Computed values

With DFT (PBEsol), we obtain for a neutral Pb vacancy (site 1 of 2) in Pb2HfZrO6 (R3m) (30-atom cell) (remark: doubtful: the moment doesn't fit the electron count, so bands are partly filled on this k-mesh) a net spin moment of the cell of 1.727 μB and a largest spin moment on one atom of 0.231 μB.

With DFT (PBE), we obtain for the Au(Al)[0] defect in AlAu2Mg (P6_3/mmc, no. 194) (supercell size: 32 atoms) a density of states within about 0.4 eV of the Fermi level of 0.242 states/eV per atom.

Calculations on Cd4Te3Se (P-43m, no. 215) with DFT (PBE) yield a shear modulus (Hill average) of 14.03 GPa, a Young's modulus (Hill average) of 37.47 GPa, an energy of mixing from CdTe and CdSe in the F-43m structure of 9.720 meV/atom, a Poisson's ratio (Hill average) of 0.335, a longitudinal speed of sound in a polycrystal of 3.201 km/s and a transverse speed of sound in a polycrystal of 1.593 km/s.

Calculations on the S(I) defect in AgI (I-4m2, no. 119) (1-in-16 doping, with +3% equibiaxial strain parallel to (001)) with HSE06 hybrid DFT (remark: doubtful) yield a net spin moment of the cell of 1 μB.

With DFT (PBEsol), we obtain for ZrHfSi2O8 (Imm2, no. 44) an energy of formation of -3.0 eV/atom.

Calculations on a (100)-oriented film of BiIn (roughly 12 Å in thickness, outermost Bi sites occupied by P) with DFT (PBE) yield a work function of 4.2 eV.

Calculations on a (111) slab of cubic BaCl2 (slab thickness = 16.7 Å) with r2SCAN meta-GGA yield an electron affinity of 1.4 eV.

With DFT (PBEsol), we obtain for Li2CO3 (C2/m, no. 12) an energy of formation of -1.9 eV/atom. In the lab, Li2CO3 (C2/c) shows a formation enthalpy of -289.7 kcal/mol (298 K).

With PET-OMat-S (machine-learned potential), we obtain for the V(Mo)[0] defect (site 1 of 2) in Mo2W2TaN5 (P3m1, no. 156) (40-atom supercell, referenced to the pure elements) a defect formation energy of -1.1 eV.

Calculations on the V(C)[0] defect (site 3 of 6) in SnSi5C6 (P3m1, no. 156) (48-atom supercell, referenced to the pure elements) with DFT (PBE) (remark: doubtful: it includes the strain energy of another functional's geometry) yield a defect formation energy of 3.8 eV.

Calculations on the (11-20) surface of wurtzite GaP (P63mc) (9.7 Å film) with PBEsol+D3(BJ) yield an electron affinity of 3.9 eV. Measurements on GaP (cubic, F-43m) find an electron affinity of 3.8 eV.

Calculations on a nanosheet of alpha-Bi2Te3 (layer count 2) with rev-vdW-DF2 yield a mean electron mass of 0.08 m_e.

With DFT (PBEsol), we obtain for a (010)-oriented film of Sn8AuPd (~12 Å thick, indexed on the ordered crystal's axes, outermost Sn replaced by Bi) a mean distance to the nearest neighbour of 2.831 Å, a height between the outermost atoms of 9.102 Å and a distance from a replaced site to the nearest atom of the rest of the film of 2.913 Å.

With r2SCAN meta-GGA, we obtain for the (10-10) surface of CsInI2 (P-3m1) (4.5 Å film) an ionization energy of 5.3 eV.

Calculations on the (100) surface of Ag5Cl3Br2 (Immm) (5.9 Å film) with DFT-LDA yield an electron affinity of 5.3 eV.

Calculations on low cristobalite (SiO2) with DFT (PBE) yield a density of 2.165 g/cm³, a mean distance to the nearest neighbour of 1.625 Å, a lattice constant a of 5.092 Å and a mean distance from Si to its 4 nearest neighbours of 1.625 Å. In experiments on it, the density is 2.26 g/cm³ (cristobalite, X-ray density, phase in fly ash sintered at 1200 C, X-ray diffraction) and a = 4.971, c = 6.928 Å (α-cristobalite, 296 K).

Calculations on Zn substituting for Si (next to 2 Ge, 3 Mo, 3 Si and 2 W) in W2MoGe2Si4 (Cm) (1 in 12) with DFT (PBEsol) yield a lattice constant a of 8.621 Å, a lattice constant b of 3.228 Å, a lattice constant c of 9.701 Å, a mean distance from the doped site to its 10 nearest neighbours of 2.647 Å and a change in volume per atom of 0.474 %.

With r2SCAN meta-GGA, we obtain for the (110) surface of rock-salt LaAs (Fm-3m) (11.0 Å film) a density of states within about 0.2 eV of the Fermi level of 0.253 states/eV per atom.

With DFT (PBEsol), we obtain for Ta3AlC2 (P63/mmc) a lattice constant a of 3.077 Å and a lattice constant c of 19.13 Å. Experiment gives Ta3AlC2 (P63/mmc) a = 3.1, c = 19.2 Å (293 K, diffraction).

With PET-MAD-S 1.6 (machine-learned potential), we obtain for BeGeAs2 (P3m1) an energy of formation of -0.2 eV/atom.

Calculations on Bi substituting for Si in ZnSiN2 (P3m1) (under +1.2% of biaxial strain in the (0001) plane (on the ordered crystal's own axes), 1 in 9) with mBJ yield a calculated widest gap near the Fermi level of 1.762 eV and a calculated gap between filled and empty levels of 0.000 eV.

Calculations on GaCsS2-mC16 with PET-OMat-S+D3(BJ) (machine-learned potential) yield an energy of formation of -1.2 eV/atom.

Calculations on GaAlIn2O6 (R3, no. 146) with DFT (PBE) yield a mean electron mass of 0.21 m_e.

With PET-OMAD-S (machine-learned potential), we obtain for NbTa (P2_1/m, no. 11) a lowest optical phonon at the zone centre (negative if imaginary) of 75.80 cm⁻¹.